Relaxed structures from a DFT study of interstitial W in Bi2Te3 (R-3m)

They can include metastable forms and reference structures, such as a clean host or a free molecule. Learned potentials proposed many of the starting structures, and made any amorphous part.

A periodic cell (Bi20Te30W, charge -2, atomic moments summing to 1.6 μB), relaxed in r2SCAN+rVV10 with forces of up to 0.12 eV/Å left:
51
Lattice="-10.9873 3.8061 0 -2.1975 6.3435 -10.4599 -2.1975 -8.8809 -10.4599" pbc="T T T"
Bi -13.181 -0.018 -18.888
Bi -8.774 0.017 -18.862
Te -13.22 2.528 -17.18
Te -10.982 -1.25 -17.104
Te -6.601 -1.276 -17.118
Te -8.793 2.542 -16.984
Te -13.183 -2.562 -14.279
Te -4.397 -2.477 -14.28
Te -8.777 -2.435 -14.291
Te -11.036 1.343 -14.295
Te -6.532 1.561 -14.261
Te -8.562 4.922 -14.338
Te -13.139 5.105 -14.242
Bi -13.205 -0.011 -12.567
Bi -10.981 -3.779 -12.523
Bi -6.607 -3.781 -12.528
Bi -4.367 0.031 -12.503
Bi -8.803 0.065 -12.541
Bi -11.001 3.792 -12.485
Bi -13.19 7.602 -12.528
Bi -6.519 3.918 -12.32
Te -4.423 -5.172 -10.583
Te -2.2 -8.869 -10.464
Te -8.784 -5.102 -10.484
Te -10.966 -1.26 -10.518
Te -6.616 -1.221 -10.494
Te -13.163 2.538 -10.493
Te -4.329 2.489 -10.387
Te -8.791 2.554 -10.416
Te -11.003 6.344 -10.445
Te -6.595 6.405 -10.355
Bi -2.214 -6.404 -8.489
Bi -8.767 -2.566 -8.471
Bi -4.354 -2.644 -8.434
Bi -6.59 1.185 -8.407
Bi -10.967 1.256 -8.38
Bi -4.402 5.054 -8.382
Bi -2.194 1.239 -8.305
Bi -8.801 5.075 -8.341
Te -8.802 -0.098 -6.656
Te -2.219 -3.87 -6.625
Te -10.989 3.711 -6.594
Te -6.601 3.73 -6.648
Te -2.195 3.77 -6.643
Te -4.479 0.121 -6.427
W -4.391 -2.463 -5.585
Te -2.325 -1.332 -4.002
Te -8.75 2.534 -3.778
Te -4.391 2.581 -3.795
Bi -6.595 1.25 -2.079
Bi -2.241 1.279 -2.053

A periodic cell (Bi20Te30W, charge +6), relaxed in r2SCAN+rVV10 with forces of up to 0.13 eV/Å left:
51
Lattice="-10.9873 3.8061 0 -2.1975 6.3435 -10.4599 -2.1975 -8.8809 -10.4599" pbc="T T T"
Te -4.4 -2.554 -20.871
Bi -13.125 -0.039 -18.878
Bi -8.726 -0.07 -18.778
Te -13.204 2.518 -17.189
Te -10.937 -1.274 -17.074
Te -6.603 -1.314 -17.047
Te -10.994 1.273 -14.372
Te -13.147 -2.544 -14.334
Te -8.805 -2.511 -14.302
Te -4.383 -2.441 -14.345
Te -13.1 5.077 -14.328
Te -6.577 1.423 -14.235
Te -8.471 5 -14.201
Bi -13.296 -0.033 -12.687
Bi -10.89 3.725 -12.666
Bi -6.586 -3.773 -12.601
Bi -8.98 -0.081 -12.575
Bi -11.008 -3.816 -12.509
Bi -4.24 -0.026 -12.49
Bi -13.084 7.472 -12.523
Bi -6.438 3.961 -12.127
Te -4.399 -5.162 -10.597
Te -13.128 2.568 -10.563
Te -8.734 -5.091 -10.502
Te -11.015 -1.236 -10.458
Te -6.589 -1.216 -10.527
Te -10.953 6.319 -10.47
Te -8.774 2.536 -10.351
Te -6.53 6.416 -10.359
Te -4.323 2.528 -10.336
Bi -4.387 -2.5 -8.835
Bi -2.274 -6.612 -8.513
Bi -8.959 -2.381 -8.515
Bi -6.621 1.244 -8.414
Bi -2.001 1.316 -8.37
Bi -10.877 1.402 -8.319
Bi -4.372 4.957 -8.276
Bi -8.691 5.057 -8.288
Te -4.365 -0.289 -6.735
Te -6.624 -3.715 -6.595
Te -2.317 -3.749 -6.603
Te -8.811 -0.033 -6.633
Te -6.592 3.705 -6.575
Te -10.922 3.802 -6.557
Te -2.133 3.753 -6.594
W -4.469 -2.833 -5.377
Te -4.361 2.595 -3.872
Te -2.288 -1.357 -3.806
Te -8.753 2.541 -3.768
Bi -2.213 1.332 -2.133
Bi -6.513 1.483 -1.972

A periodic cell (Bi20Te30W, charge -1, atomic moments summing to 0.8 μB), relaxed in r2SCAN+rVV10 with forces of up to 0.11 eV/Å left:
51
Lattice="-10.9873 3.8061 0 -2.1975 6.3435 -10.4599 -2.1975 -8.8809 -10.4599" pbc="T T T"
Bi -13.177 -0.022 -18.911
Bi -8.778 0.011 -18.87
Te -13.215 2.506 -17.188
Te -10.997 -1.262 -17.12
Te -6.612 -1.294 -17.123
Te -8.795 2.539 -16.979
Te -13.184 -2.543 -14.28
Te -4.394 -2.479 -14.289
Te -8.776 -2.43 -14.293
Te -11.018 1.333 -14.292
Te -6.54 1.566 -14.254
Te -8.562 4.959 -14.32
Te -13.128 5.074 -14.249
Bi -13.203 -0.009 -12.569
Bi -13.185 7.558 -12.551
Bi -10.983 -3.778 -12.528
Bi -6.608 -3.756 -12.536
Bi -4.364 0.027 -12.505
Bi -8.8 0.056 -12.531
Bi -10.968 3.765 -12.493
Bi -6.527 3.909 -12.308
Te -4.424 -5.161 -10.574
Te -8.774 -5.095 -10.498
Te -10.962 -1.268 -10.518
Te -6.601 -1.218 -10.476
Te -13.163 2.535 -10.508
Te -11.017 6.341 -10.491
Te -8.8 2.539 -10.4
Te -4.335 2.484 -10.394
Te -6.606 6.413 -10.36
Bi -2.227 -6.422 -8.49
Bi -4.356 -2.63 -8.393
Bi -8.761 -2.536 -8.434
Bi -11.015 1.233 -8.357
Bi -6.58 1.187 -8.405
Bi -4.398 5.051 -8.393
Bi -2.191 1.252 -8.32
Bi -8.786 5.052 -8.342
Te -6.602 3.736 -6.65
Te -2.194 3.771 -6.654
Te -2.223 -3.923 -6.58
Te -8.804 -0.091 -6.646
Te -10.999 3.704 -6.607
Te -4.462 0.134 -6.417
W -4.382 -2.445 -5.576
Te -2.313 -1.324 -3.968
Te -8.761 2.545 -3.802
Te -4.386 2.618 -3.804
Bi -6.584 1.306 -2.08
Bi -2.256 1.312 -2.036
Te -0.013 -0.001 -0.023

A periodic cell (Bi38Te57W, charge +4, atomic moments summing to 1.8 μB), relaxed in r2SCAN+rVV10:
96
Lattice="-4.3949 10.1496 -10.4599 -15.3822 3.8061 0 -4.3949 12.687 10.4599" pbc="T T T"
Bi -13.199 12.611 -8.423
Bi -17.621 12.676 -8.448
Bi -6.565 8.886 -8.327
Bi -8.796 12.715 -8.319
Te -17.573 15.223 -6.762
Te -4.355 7.575 -6.684
Te -15.407 11.405 -6.737
Te -10.983 11.417 -6.672
Te -6.546 11.451 -6.685
Te -13.19 15.158 -6.73
Te -8.831 15.291 -6.72
Te -11.031 6.306 -3.772
Te -6.593 6.339 -3.779
Te -8.801 10.15 -3.786
Te -4.385 10.139 -3.773
Te -13.222 10.184 -3.77
Te -6.591 13.987 -3.781
Te -17.599 17.788 -3.789
Te -17.553 10.158 -3.711
Te -15.434 14.017 -3.747
Te -10.995 14.024 -3.747
Te -8.736 17.753 -3.728
Te -13.165 18.002 -3.642
Bi -8.783 5.042 -2.136
Bi -11.013 8.871 -2.128
Bi -6.612 8.864 -2.098
Bi -13.209 12.743 -2.116
Bi -8.804 12.693 -2.105
Bi -19.805 16.488 -2.118
Bi -15.482 16.542 -2.07
Bi -13.183 5.075 -1.987
Bi -4.379 5.147 -2.027
Bi -15.335 8.89 -2.004
Bi -17.622 12.693 -2.05
Bi -10.816 16.496 -1.955
Bi -6.562 16.467 -2.021
Bi -17.602 20.238 -1.984
Bi -8.679 20.244 -1.989
Bi -13.136 20.32 -1.598
Te -8.801 7.543 -0.119
Te -11.045 11.441 -0.113
Te -6.573 11.448 -0.081
Te -10.968 3.82 0.041
Te -6.593 3.805 0.004
Te -2.217 3.788 -0.034
Te -13.151 7.619 0.011
Te -4.417 7.648 0.002
Te -15.348 11.411 0.031
Te -13.186 15.238 0.026
Te -8.792 15.214 -0.024
Te -17.605 15.262 -0.005
Te -19.758 18.996 0.007
Te -22.006 22.843 -0.027
Te -17.558 22.801 0.004
Te -8.822 22.828 -0.005
Te -15.402 18.999 0.087
Te -10.933 19.005 0.114
Te -13.175 22.902 0.124
Bi -8.841 10.125 1.602
Bi -10.979 6.215 1.981
Bi -15.383 6.342 1.991
Bi -6.696 6.267 2.001
Bi -17.64 10.193 2.026
Bi -13.295 10.203 1.996
Bi -4.378 10.209 1.993
Bi -15.418 13.981 2.023
Bi -11.163 13.953 1.955
Bi -6.498 13.907 2.07
Bi -8.768 17.705 2.12
Bi -17.558 17.766 2.12
Bi -13.169 17.756 2.112
Bi -19.734 21.56 2.057
Bi -15.363 21.581 2.103
Te -6.783 8.974 3.647
Te -8.811 12.448 3.641
Te -15.405 8.893 3.697
Te -10.798 8.978 3.709
Te -17.619 12.698 3.717
Te -13.241 12.698 3.73
Te -6.546 16.43 3.75
Te -10.979 16.419 3.756
Te -19.767 16.469 3.792
Te -15.389 16.464 3.781
Te -17.591 20.307 3.781
Te -13.174 20.298 3.793
W -8.791 10.154 5.232
Te -15.344 11.406 6.749
Te -13.143 15.155 6.724
Te -8.781 15.286 6.738
Te -10.801 11.326 6.82
Te -6.784 11.32 6.755
Te -17.559 15.212 6.768
Te -19.787 19.033 6.769
Bi -15.322 13.909 8.437
Bi -10.882 14.029 8.464
Bi -6.599 14.079 8.485

A periodic cell (Bi38Te57W, charge +2, atomic moments summing to 1.7 μB), relaxed in r2SCAN+rVV10:
96
Lattice="-4.3949 10.1496 -10.4599 -15.3822 3.8061 0 -4.3949 12.687 10.4599" pbc="T T T"
Te -19.741 13.926 -10.408
Bi -17.574 12.644 -8.381
Bi -13.168 12.677 -8.444
Bi -8.79 12.662 -8.414
Te -15.352 11.373 -6.755
Te -13.21 15.195 -6.757
Te -4.396 7.575 -6.726
Te -11.014 11.427 -6.714
Te -6.596 11.397 -6.707
Te -17.574 15.195 -6.716
Te -8.794 15.18 -6.713
Te -10.969 6.339 -3.712
Te -6.563 6.327 -3.738
Te -17.574 10.243 -3.729
Te -13.181 10.151 -3.71
Te -8.802 10.151 -3.719
Te -4.398 10.165 -3.736
Te -15.359 13.967 -3.717
Te -10.981 13.977 -3.724
Te -6.597 13.951 -3.74
Te -17.571 17.742 -3.728
Te -13.197 17.77 -3.735
Te -8.791 17.783 -3.723
Bi -8.722 5.042 -2.05
Bi -4.318 5.104 -2.081
Bi -6.597 16.485 -2.052
Bi -13.252 20.316 -2.105
Bi -13.116 5.015 -2.04
Bi -10.982 8.875 -2
Bi -6.579 8.916 -2.023
Bi -15.4 8.953 -2.022
Bi -13.139 12.693 -2.019
Bi -8.782 12.685 -2.043
Bi -17.559 12.752 -2.008
Bi -19.779 16.481 -2.047
Bi -15.374 16.491 -2.046
Bi -10.947 16.501 -2.004
Bi -17.636 20.249 -2
Bi -8.669 20.308 -2.009
Te -11.032 3.81 -0.056
Te -15.398 11.365 -0.05
Te -6.563 3.764 -0.033
Te -13.222 7.588 -0.028
Te -8.776 7.609 0.029
Te -4.387 7.585 -0.009
Te -10.966 11.406 0.016
Te -6.592 11.383 -0.013
Te -13.144 15.193 0.042
Te -8.813 15.225 -0.007
Te -17.59 15.255 0.029
Te -19.769 19.043 -0.02
Te -10.966 19.025 0.022
Te -15.374 19.05 0.001
Te -21.996 22.833 -0.026
Te -17.535 22.806 -0.011
Te -13.21 22.785 0.031
Te -2.197 3.837 0.054
Bi -11.036 6.319 2.001
Bi -6.611 6.261 2.02
Bi -13.185 10.12 2.002
Bi -8.767 10.053 1.996
Bi -4.463 10.066 2.001
Bi -15.41 13.951 2.035
Bi -11.017 13.969 2.026
Bi -8.893 17.726 1.995
Bi -17.575 17.801 1.987
Bi -13.189 17.755 2.025
Bi -19.729 21.496 2.032
Bi -15.39 6.328 2.069
Bi -17.586 10.136 2.091
Bi -10.988 21.546 2.061
Bi -15.366 21.561 2.089
Bi -6.615 13.941 2.152
Te -10.992 8.844 3.691
Te -6.586 8.806 3.724
Te -15.365 8.863 3.743
Te -17.592 12.682 3.732
Te -13.194 12.66 3.701
Te -15.406 16.477 3.7
Te -11.005 16.476 3.747
Te -19.738 16.456 3.841
Te -17.576 20.287 3.76
Te -13.181 20.263 3.759
Te -8.837 12.596 3.903
Te -6.582 16.519 3.857
W -6.601 13.924 5.009
Te -15.382 11.403 6.724
Te -11.025 11.384 6.684
Te -6.573 11.619 6.729
Te -8.615 15.116 6.71
Te -17.518 15.184 6.718
Te -13.161 15.2 6.733
Te -19.945 18.931 6.701
Bi -15.346 13.916 8.439
Bi -10.996 13.852 8.41
Bi -6.544 13.961 8.711

A periodic cell (Bi38Te57W), relaxed in r2SCAN+rVV10:
96
Lattice="-4.3949 10.1496 -10.4599 -15.3822 3.8061 0 -4.3949 12.687 10.4599" pbc="T T T"
Bi -13.199 12.621 -8.454
Bi -17.612 12.675 -8.453
Bi -8.805 12.676 -8.367
Te -15.393 11.398 -6.752
Te -4.376 7.599 -6.698
Te -11.005 11.395 -6.712
Te -6.586 11.412 -6.696
Te -17.593 15.187 -6.743
Te -13.18 15.163 -6.715
Te -8.791 15.238 -6.704
Te -17.642 17.685 -3.754
Te -11.002 6.354 -3.685
Te -6.593 6.367 -3.699
Te -8.8 10.149 -3.693
Te -4.382 10.129 -3.684
Te -17.552 10.168 -3.692
Te -13.166 10.167 -3.675
Te -6.583 13.943 -3.694
Te -15.385 13.951 -3.702
Te -10.985 13.982 -3.691
Te -8.717 17.709 -3.702
Te -13.16 18.031 -3.745
Bi -15.423 16.5 -2.092
Bi -17.558 20.199 -2.084
Bi -8.754 20.247 -2.051
Bi -13.181 5.074 -1.978
Bi -8.775 5.117 -1.979
Bi -4.365 5.14 -1.983
Bi -15.341 8.889 -1.986
Bi -10.968 8.881 -1.983
Bi -6.579 8.88 -2.001
Bi -17.539 12.686 -1.984
Bi -8.782 12.692 -2.008
Bi -19.819 16.438 -1.951
Bi -10.893 16.51 -1.989
Bi -6.526 16.462 -1.977
Bi -13.124 12.694 -1.946
Bi -13.164 20.309 -1.741
Te -10.977 3.797 0.022
Te -6.583 3.77 -0.015
Te -2.213 3.754 -0.026
Te -13.178 7.598 0.041
Te -8.791 7.564 0.031
Te -4.408 7.627 0.046
Te -15.349 11.398 0.041
Te -10.993 11.416 0.046
Te -6.609 11.425 0.007
Te -13.157 15.231 0.036
Te -8.823 15.239 -0.007
Te -17.543 15.251 0.014
Te -19.706 19.013 0.003
Te -22.016 22.842 -0.028
Te -17.553 22.782 -0.018
Te -8.827 22.809 -0.011
Te -15.392 18.982 0.089
Te -10.939 19.003 0.083
Te -13.18 22.886 0.094
Bi -15.387 6.309 2.024
Bi -17.586 10.129 2.043
Bi -4.399 10.168 1.985
Bi -15.374 13.945 2.035
Bi -15.388 21.536 2.047
Bi -19.774 21.552 2.02
Bi -10.967 6.324 2.061
Bi -6.636 6.355 2.112
Bi -13.159 10.141 2.084
Bi -11.015 13.906 2.072
Bi -6.565 13.889 2.062
Bi -17.58 17.743 2.11
Bi -13.186 17.735 2.065
Bi -8.797 17.739 2.097
Bi -11.002 21.558 2.089
Bi -8.757 10.133 2.2
Te -15.386 8.846 3.725
Te -17.602 12.674 3.696
Te -6.56 16.446 3.724
Te -13.182 12.666 3.773
Te -19.782 16.468 3.78
Te -15.374 16.451 3.777
Te -10.974 16.457 3.77
Te -17.608 20.305 3.757
Te -13.194 20.281 3.767
Te -11.087 8.765 3.97
Te -6.494 8.872 3.954
Te -8.748 12.755 3.954
W -8.834 10.097 4.949
Te -10.742 11.291 6.694
Te -6.781 11.305 6.722
Te -13.167 15.211 6.748
Te -15.351 11.4 6.76
Te -17.562 15.22 6.765
Te -8.786 15.321 6.752
Te -19.779 19.031 6.769
Bi -10.93 14.032 8.434
Bi -6.62 13.988 8.42
Bi -15.327 13.955 8.467

A periodic cell (Bi38Te57W, charge -1, atomic moments summing to 0.8 μB), relaxed in r2SCAN+rVV10:
96
Lattice="-4.3949 10.1496 -10.4599 -15.3822 3.8061 0 -4.3949 12.687 10.4599" pbc="T T T"
Bi -8.793 12.629 -8.433
Bi -17.613 12.68 -8.436
Bi -13.247 12.654 -8.407
Te -4.393 7.536 -6.757
Te -17.588 15.24 -6.769
Te -13.196 15.231 -6.77
Te -8.814 15.21 -6.789
Te -15.421 11.377 -6.733
Te -11.002 11.399 -6.73
Te -6.579 11.394 -6.748
Te -6.623 6.258 -3.813
Te -8.847 10.137 -3.842
Te -4.391 10.139 -3.802
Te -11.096 14.009 -3.82
Te -6.604 13.994 -3.797
Te -17.597 17.796 -3.754
Te -10.998 6.323 -3.724
Te -17.58 10.161 -3.744
Te -13.206 10.16 -3.741
Te -15.402 13.959 -3.723
Te -13.32 17.746 -3.712
Te -8.765 17.749 -3.735
Bi -6.616 8.855 -2.169
Bi -8.84 12.704 -2.162
Bi -10.978 8.888 -2.071
Bi -19.809 16.474 -2.097
Bi -13.165 5.084 -1.981
Bi -8.78 5.134 -1.994
Bi -4.396 5.158 -2.025
Bi -15.377 8.946 -1.989
Bi -17.581 12.69 -2.047
Bi -13.134 12.664 -2.016
Bi -15.511 16.462 -2.024
Bi -10.972 16.479 -2.034
Bi -6.593 16.464 -2.022
Bi -13.303 20.18 -1.967
Bi -8.733 20.265 -2.013
Bi -17.668 20.256 -1.947
Te -6.69 11.378 -0.28
Te -4.463 7.576 -0.1
Te -10.95 11.396 -0.057
Te -8.878 15.203 -0.119
Te -10.988 3.81 0.019
Te -6.606 3.833 0.046
Te -2.232 3.814 -0.017
Te -13.186 7.627 -0.015
Te -8.783 7.659 -0.037
Te -15.408 11.451 -0.004
Te -17.706 15.193 0.027
Te -13.181 15.197 0.015
Te -19.831 18.959 0.02
Te -15.415 18.989 0.037
Te -10.995 19.022 -0.012
Te -21.993 22.809 0.014
Te -17.552 22.811 0.047
Te -13.175 22.822 0.003
Te -8.808 22.825 -0.007
Bi -6.63 6.238 1.879
Bi -11.112 13.928 1.886
Bi -15.397 6.352 2.001
Bi -10.982 6.429 2.038
Bi -17.643 10.222 2.021
Bi -13.152 10.152 2.035
Bi -15.517 13.94 2.025
Bi -13.205 17.74 2.039
Bi -8.783 17.65 2.026
Bi -19.837 21.484 2.039
Bi -15.399 21.542 2.038
Bi -10.991 21.52 2.014
Bi -4.764 10.204 2.099
Bi -6.714 13.617 2.099
Bi -17.688 17.698 2.084
Bi -8.42 10.34 2.26
Te -15.411 8.904 3.673
Te -10.964 8.931 3.728
Te -17.703 12.733 3.698
Te -13.222 12.703 3.68
Te -6.592 16.341 3.687
Te -11.005 16.402 3.689
Te -15.4 16.473 3.717
Te -17.589 20.267 3.724
Te -13.177 20.26 3.732
Te -6.529 8.735 4.06
W -6.322 11.563 4.062
Te -8.857 12.833 4.05
Te -19.481 16.64 4.401
Te -8.809 15.227 6.731
Te -15.383 11.42 6.77
Te -11.057 11.377 6.762
Te -6.644 11.389 6.765
Te -17.497 15.189 6.81
Te -13.191 15.221 6.763
Te -19.776 19.107 6.799
Bi -10.975 13.893 8.371
Bi -15.31 13.943 8.508
Bi -6.614 14.05 8.455

A periodic cell (Bi38Te57W, charge +1, atomic moments summing to 0.9 μB), relaxed in r2SCAN+rVV10:
96
Lattice="-4.3949 10.1496 -10.4599 -15.3822 3.8061 0 -4.3949 12.687 10.4599" pbc="T T T"
Bi -13.208 12.615 -8.467
Bi -17.621 12.678 -8.471
Bi -8.806 12.676 -8.378
Te -15.403 11.403 -6.769
Te -17.591 15.192 -6.77
Te -4.38 7.601 -6.72
Te -11.002 11.397 -6.718
Te -6.583 11.411 -6.713
Te -13.198 15.151 -6.733
Te -8.799 15.229 -6.714
Te -17.634 17.685 -3.763
Te -10.999 6.365 -3.715
Te -6.594 6.374 -3.725
Te -4.381 10.136 -3.709
Te -17.553 10.176 -3.703
Te -13.169 10.176 -3.703
Te -8.795 10.154 -3.722
Te -6.586 13.943 -3.725
Te -15.392 13.973 -3.707
Te -10.985 13.979 -3.713
Te -8.727 17.723 -3.745
Te -13.185 17.972 -3.748
Bi -15.443 16.513 -2.071
Bi -17.563 20.204 -2.096
Bi -8.738 20.25 -2.073
Bi -13.18 5.078 -2.005
Bi -8.777 5.123 -2.011
Bi -4.375 5.157 -1.991
Bi -15.335 8.896 -2.008
Bi -10.972 8.885 -2.019
Bi -6.588 8.881 -2.03
Bi -17.564 12.697 -2.018
Bi -13.133 12.7 -1.976
Bi -8.785 12.69 -2.029
Bi -19.834 16.45 -1.978
Bi -10.877 16.511 -2.016
Bi -6.532 16.467 -2.017
Bi -13.134 20.301 -1.762
Te -22.02 22.849 -0.062
Te -10.975 3.798 0.003
Te -6.588 3.78 -0.025
Te -2.218 3.769 -0.04
Te -13.173 7.603 0.016
Te -8.788 7.572 0.001
Te -4.41 7.652 0.045
Te -15.34 11.397 0.049
Te -11.005 11.433 0.01
Te -6.602 11.42 -0.01
Te -13.146 15.227 0.037
Te -8.82 15.239 -0.03
Te -17.551 15.257 0.015
Te -19.71 19.022 -0.031
Te -17.553 22.793 -0.041
Te -15.4 19 0.065
Te -10.946 19.005 0.052
Te -13.183 22.877 0.063
Bi -15.389 6.314 2.001
Bi -10.974 6.298 2.008
Bi -17.606 10.154 2.042
Bi -13.2 10.163 2.043
Bi -4.393 10.198 2.005
Bi -11.038 13.92 2.033
Bi -6.554 13.893 2.005
Bi -15.371 13.96 2.03
Bi -19.772 21.566 2.003
Bi -15.391 21.554 2.041
Bi -6.66 6.299 2.067
Bi -13.184 17.75 2.05
Bi -8.786 17.735 2.081
Bi -17.568 17.763 2.095
Bi -11.002 21.563 2.069
Bi -8.803 10.137 2.171
Te -15.396 8.849 3.706
Te -17.597 12.686 3.703
Te -10.981 16.466 3.746
Te -6.56 16.452 3.697
Te -17.612 20.321 3.743
Te -13.182 12.67 3.755
Te -19.785 16.501 3.767
Te -15.372 16.469 3.764
Te -13.193 20.29 3.75
Te -11.074 8.772 3.921
Te -6.553 8.879 3.851
Te -8.739 12.752 3.904
W -8.813 10.114 4.976
Te -10.758 11.3 6.681
Te -6.772 11.338 6.709
Te -15.354 11.399 6.724
Te -17.561 15.226 6.737
Te -13.155 15.218 6.719
Te -8.782 15.343 6.742
Te -19.779 19.045 6.756
Bi -15.315 13.949 8.423
Bi -10.919 14.019 8.393
Bi -6.617 14.03 8.445
Te -4.429 12.664 10.423

A periodic cell (Bi38Te57W, charge +3, atomic moments summing to 2.5 μB), relaxed in r2SCAN+rVV10:
96
Lattice="-4.3949 10.1496 -10.4599 -15.3822 3.8061 0 -4.3949 12.687 10.4599" pbc="T T T"
Bi -6.578 8.881 -8.362
Bi -13.197 12.623 -8.427
Bi -17.614 12.676 -8.443
Bi -8.797 12.702 -8.355
Te -17.575 15.219 -6.758
Te -4.373 7.585 -6.704
Te -15.399 11.406 -6.736
Te -10.981 11.406 -6.693
Te -6.564 11.433 -6.707
Te -13.186 15.168 -6.731
Te -8.824 15.262 -6.729
Te -11.016 6.328 -3.759
Te -6.597 6.354 -3.769
Te -4.389 10.144 -3.771
Te -13.211 10.181 -3.759
Te -8.796 10.156 -3.775
Te -6.597 13.986 -3.775
Te -17.589 17.776 -3.768
Te -17.562 10.161 -3.725
Te -15.425 14.008 -3.741
Te -10.994 14.013 -3.745
Te -8.745 17.753 -3.737
Te -13.177 17.927 -3.688
Bi -8.784 5.059 -2.11
Bi -11.003 8.881 -2.104
Bi -6.599 8.877 -2.082
Bi -17.614 12.691 -2.054
Bi -13.207 12.739 -2.095
Bi -8.797 12.7 -2.092
Bi -19.8 16.493 -2.101
Bi -13.182 5.079 -2.003
Bi -4.382 5.137 -2.034
Bi -15.346 8.889 -2.019
Bi -15.462 16.531 -2.039
Bi -10.855 16.509 -1.983
Bi -6.564 16.481 -2.029
Bi -17.58 20.246 -2.004
Bi -8.703 20.245 -2
Bi -13.128 20.316 -1.706
Te -8.799 7.565 -0.083
Te -11.031 11.441 -0.083
Te -6.576 11.449 -0.062
Te -10.968 3.826 0.033
Te -6.594 3.807 0
Te -2.218 3.783 -0.036
Te -13.157 7.622 0.007
Te -4.418 7.64 0.005
Te -15.357 11.413 0.021
Te -13.175 15.233 0.016
Te -8.8 15.22 -0.019
Te -17.605 15.254 -0.006
Te -19.755 19.004 0.005
Te -21.998 22.841 -0.023
Te -17.554 22.808 -0.006
Te -8.815 22.826 -0.01
Te -15.397 19 0.062
Te -10.942 19.008 0.078
Te -13.177 22.883 0.077
Bi -8.846 10.132 1.703
Bi -10.972 6.249 1.998
Bi -15.384 6.339 1.997
Bi -6.686 6.281 2.003
Bi -17.63 10.167 2.019
Bi -13.269 10.207 1.997
Bi -4.395 10.207 2.003
Bi -11.12 13.943 1.979
Bi -6.514 13.921 2.038
Bi -15.409 13.971 2.028
Bi -8.768 17.713 2.093
Bi -17.56 17.763 2.098
Bi -13.177 17.751 2.092
Bi -19.742 21.566 2.051
Bi -15.373 21.57 2.081
Te -15.396 8.888 3.693
Te -6.73 8.944 3.695
Te -10.855 8.951 3.709
Te -8.804 12.52 3.683
Te -17.616 12.688 3.705
Te -13.227 12.698 3.737
Te -10.975 16.437 3.745
Te -6.549 16.447 3.738
Te -19.77 16.485 3.77
Te -15.383 16.466 3.772
Te -17.588 20.306 3.767
Te -13.177 20.293 3.775
W -8.79 10.15 5.229
Te -6.723 11.348 6.748
Te -13.151 15.184 6.726
Te -8.79 15.279 6.729
Te -15.344 11.418 6.751
Te -10.849 11.359 6.765
Te -17.565 15.217 6.761
Te -19.781 19.035 6.751
Bi -15.332 13.937 8.437
Bi -10.895 14.02 8.456
Bi -6.605 14.049 8.456

A periodic cell (Bi38Te57W, charge +5, atomic moments summing to 1 μB), relaxed in r2SCAN+rVV10:
96
Lattice="-4.3949 10.1496 -10.4599 -15.3822 3.8061 0 -4.3949 12.687 10.4599" pbc="T T T"
Bi -17.635 12.675 -8.481
Bi -13.215 12.61 -8.446
Bi -6.576 8.897 -8.345
Bi -8.807 12.745 -8.316
Te -15.419 11.414 -6.761
Te -17.587 15.212 -6.791
Te -13.205 15.159 -6.753
Te -4.367 7.59 -6.707
Te -11.001 11.411 -6.703
Te -6.563 11.452 -6.701
Te -8.851 15.307 -6.733
Te -11.041 6.323 -3.798
Te -6.605 6.35 -3.804
Te -8.821 10.145 -3.811
Te -4.4 10.141 -3.806
Te -13.242 10.179 -3.796
Te -15.457 13.998 -3.77
Te -11.008 14.022 -3.764
Te -6.605 13.983 -3.807
Te -8.765 17.746 -3.752
Te -17.596 17.776 -3.8
Te -17.57 10.16 -3.747
Te -13.184 18.027 -3.668
Bi -8.801 5.052 -2.166
Bi -11.038 8.876 -2.151
Bi -19.823 16.489 -2.159
Bi -4.388 5.146 -2.06
Bi -6.627 8.864 -2.128
Bi -17.655 12.683 -2.079
Bi -13.226 12.738 -2.146
Bi -8.82 12.686 -2.139
Bi -15.497 16.507 -2.078
Bi -13.198 5.078 -2.02
Bi -15.358 8.891 -2.029
Bi -6.574 16.476 -2.046
Bi -17.601 20.25 -2.015
Bi -8.701 20.255 -2.037
Bi -10.803 16.483 -1.94
Bi -13.091 20.395 -1.59
Te -2.238 3.776 -0.066
Te -8.817 7.552 -0.143
Te -11.059 11.452 -0.135
Te -6.581 11.459 -0.072
Te -22.021 22.843 -0.062
Te -10.975 3.819 0.008
Te -6.604 3.816 -0.021
Te -13.17 7.623 -0.009
Te -4.438 7.646 -0.016
Te -15.369 11.42 0.014
Te -13.192 15.228 0.012
Te -8.8 15.21 -0.041
Te -17.616 15.257 -0.017
Te -19.782 18.999 -0.009
Te -15.403 18.995 0.02
Te -17.563 22.799 -0.033
Te -10.93 19.012 0.094
Te -13.178 22.919 0.104
Bi -8.856 10.139 1.548
Bi -11.001 6.203 1.952
Bi -15.398 6.334 1.964
Bi -6.726 6.281 1.977
Bi -17.65 10.185 1.998
Bi -13.33 10.207 1.957
Bi -4.356 10.207 1.961
Bi -11.163 13.942 1.958
Bi -15.408 13.994 2.017
Bi -19.743 21.58 2.019
Bi -6.478 13.935 2.065
Bi -8.763 17.715 2.11
Bi -17.535 17.798 2.083
Bi -13.169 17.758 2.083
Bi -15.372 21.577 2.081
Te -6.824 8.986 3.633
Te -15.418 8.883 3.667
Te -10.825 8.965 3.691
Te -8.815 12.413 3.655
Te -17.622 12.689 3.688
Te -13.246 12.693 3.722
Te -10.982 16.43 3.733
Te -19.743 16.484 3.747
Te -6.534 16.456 3.738
Te -15.387 16.485 3.762
Te -17.604 20.321 3.753
Te -13.177 20.297 3.768
W -8.856 10.075 5.215
Te -6.791 11.32 6.711
Te -15.361 11.408 6.727
Te -17.572 15.219 6.734
Te -13.158 15.17 6.699
Te -8.805 15.288 6.703
Te -19.792 19.042 6.734
Te -10.797 11.327 6.802
Bi -15.345 13.919 8.41
Bi -10.907 14.065 8.448
Bi -6.605 14.079 8.435
Te -4.438 12.677 10.417
